Simulation summary

With PBE, we obtain for gamma′-TiNi₃ a volume per atom of 12 Å^3/atom. In experiments on TiNi3 (P63/mmc), the volume is 11.67 Å³/atom (diffraction). Calculations on mercury substituting for potassium (Hg_K) in perovskite potassium trifluoromagnesate (1 out of 7) with PBEsol yield a lattice parameter along the a axis of 3.994 Å, a mean dopant–neighbour distance over the 12 closest atoms of 2.849 Å and a relative change in mean atomic volume of 0.223 %. Calculations on a freestanding sheet of monoclinic W₃S₅Se (Cm, No. 8) (1L) with GLLB-SC yield a hole effective mass (harmonic mean over directions) of 0.410 mₑ. With PET-OMAD-S (machine-learned potential), we obtain for tetragonal Al₄Sb₂AsBi (I4̄2m, No. 121) a volume per atom of 28 Å^3/atom. Calculations on tetragonal Sc₂Se₂Te (I4̄m2, No. 119) with SevenNet-0 (machine-learned potential) yield a volume per atom of 29 Å^3/atom. Calculations on Zr2Br5Cl3 (P1) with PET-MAD-S 1.6+D3(BJ) (machine-learned potential) yield a bulk modulus of 12 GPa. Calculations on cubic ordered CaTe₀.₂₅Se₀.₇₅ (Pm3̄m, No. 221) with PBEsol+D3(BJ) yield a volume per atom of 26 Å^3/atom. Calculations on a neutral C-on-Si antisite (next to 2 C) in Si3C (P-4m2) (under +1.2% of biaxial strain in the (001) plane, 32-atom cell) with LAK yield a mean density of states in a window of roughly ±0.4 eV centred on EF of 0.082 states/eV per atom. With LDA, we obtain for a freestanding sheet of monoclinic CdMnCl₄ (P2/m, No. 10) (1L) a calculated energy band gap of 1.6 eV. With PBE+D3(BJ), we obtain for monoclinic In₆Te₂Se₃S (Cm, No. 8) an electron effective mass of 0.08 mₑ. Calculations on orthorhombic MgCoF₄ (Cmmm, No. 65) with PBEsol yield a lattice parameter along the a axis of 6.567 Å, a unit-cell edge length b of 6.594 Å, a unit cell dimension c of 3.126 Å, a theoretical density of 3.907 g/cm³, a ⟨dNN⟩ of 1.998 Å and a shortest interatomic distance of 1.984 Å. Calculations on trigonal In₂CS(112̄0) surface (P3m1, No. 156) (3.8 Å slab) with HSE03 yield a calculated energy band gap of 1.6 eV.